DFT results

## L12 VRh3
OFR2 results
volume per atom: 13.3 Å^3/atom
lab value: volume 13.66 Å³/atom (diffraction)

## AuAgS4 [P2/c, monoclinic]
DFT (PBEsol) results
remark: doubtful: the gap is so narrow that the bands may be inverted
harmonic average of the effective mass of holes over crystal directions: 0.502 m_e

## HfZrPd2Cu2Al2 [P-4m2]
DFT (PBEsol) results
E_f: -0.60 eV atom⁻¹

## SnSb2O6 [C2/c, monoclinic]
vdW-DF-cx results
remark: doubtful: it includes the strain energy of another functional's geometry
E_f: -1.31 eV atom⁻¹

## 2H-niobium(IV) sulfide, +3% uniaxial strain along [11-20]
MS-B86bl results
density of states within about 0.2 eV of the Fermi energy: 0.908 states/eV per atom

## Mg2Sc2MoWO8 [C2/m, monoclinic], -1.5% uniaxial strain along [010]
r2SCAN meta-GGA results
remark: not the ground state
total magnetic moment per atom: 0.00 μ_B/atom

## NiPdAg4 [Pmmm, orthorhombic]
HSE06 hybrid DFT results
remark: without LO-TO splitting
top zone-centre optical mode: 188 cm-1

## Cd2MnI2Cl4 [C2/m]
optPBE-vdW results
E_f: -1.13 eV atom⁻¹

## Ba2NiSeO6 [Fm-3m]
r2SCAN meta-GGA results
remark: not the ground state
total magnetic moment per atom: 0.20 μ_B/atom

## In4GaP4Sb [Imm2, orthorhombic], at 3 GPa
DFT (PBEsol) results
volume per atom: 24.8 Å^3/atom

## BaCaAs2 [P-6m2, hexagonal], -2% uniaxial strain along [1-100]
DFT-LDA results
remark: without LO-TO splitting
top zone-centre optical mode: 230 cm-1

## Ti2ZrC3 [Immm, orthorhombic]
DFT-LDA results
E_f: -0.85 eV atom⁻¹